| formula | symmetry | experiment | theory | mean atomic volume [Å^3/atom] |
|---|---|---|---|---|
| ThRu2Ge2 | I4/mmm | - | r²SCAN | 18.2 |
| rhombohedral KBiTe2 | R-3m | - | HSE | 36.9 |
| rhombohedral GeAs | R3m | - | optB86b-vdW | 24.1 |
| hexagonal In2Sb(PO4)3 | P6_3 | - | r²SCAN | 13.5 |
| YTe | P63/mmc | YTe (Fm-3m): volume 28.30 Å³/atom (diffraction) | r²SCAN | 29.4 |
| monoclinic LaBiTa2O8 | C2 | - | r2SCAN+rVV10 | 13.3 |
| hexagonal SrSi2 | P6/mmm | SrSi2 (P4132): volume 23.26 Å³/atom (diffraction) | r²SCAN | 22.8 |
| tetragonal ScNi4Be8 | I4/mmm | - | r²SCAN | 9.7 |